{"compound": "KAu4SnGe", "space_group": "Ima2", "method": "PBE", "volume per atom [A^3/atom]": 23.7}
{"compound": "AlGa5As6", "space_group": "Cm", "method": "PBE", "remark": "without LO-TO splitting", "ω_max(Γ) [1/cm]": 341}
{"compound": "2H-NbS2", "system": "2D sheet, 1 layer", "method": "r²SCAN", "electron work function [eV]": 6.21}
{"compound": "B2 ScAg", "space_group": "Pm-3m", "method": "PET-OMat-S (machine-learned potential)", "volume per atom [A^3/atom]": 20.3, "observed": "volume = 19.86 Å³/atom (diffraction)"}
{"compound": "ordered W0.5Mo0.5Te2", "space_group": "Pmn21", "system": "2D sheet, 1 layer", "method": "r2SCAN+D3(BJ)", "density of electronic states g(E) within roughly 0.2 eV on either side of the Fermi level [states/eV per atom]": 0.136}
{"compound": "CaMgC2N4 (010)", "space_group": "C2/m", "system": "3.4 Å film", "method": "PBEsol", "specific surface energy [J/m2]": 0.46}
{"compound": "Ge5C", "space_group": "I-4m2", "system": "V_{Ge}^{0} (site 1 of 3), 30-atom cell", "method": "PBEsol", "average displacement of first-nearest-neighbor atoms away from the defect site [angstrom]": -0.448, "maximum host-atom displacement [angstrom]": 0.526}
{"compound": "VNbC2", "space_group": "R-3m", "system": "neutral vanadium antisite on the niobium site, 28-atom cell, from the pure elements", "method": "PBEsol", "remark": "doubtful: it includes the strain energy of another functional's geometry", "formation energy E_f [eV]": 0.53}
{"compound": "α-Bi (0001)", "system": "3.9 Å film", "method": "PBE", "remark": "doubtful: it includes the strain energy of another functional's geometry", "specific surface energy [J/m2]": 0.12, "observed": "Bi (phase not stated): mean surface energy = 0.55 J/m² (523 K, approximate value)"}
{"compound": "rock-salt NbC (001)", "space_group": "Fm-3m", "system": "11.1 Å film", "method": "RPBE", "density of electronic states g(E) within roughly 0.2 eV on either side of the Fermi level [states/eV per atom]": 0.356}
{"compound": "Mn2Fe2Co (100)", "space_group": "C2/m", "system": "17.2 Å film", "method": "RPBE", "electron work function [eV]": 3.50}
{"compound": "ordered Sn0.125Ge0.25Si0.625", "space_group": "Amm2", "method": "r²SCAN", "calculated bandgap [eV]": 0.35}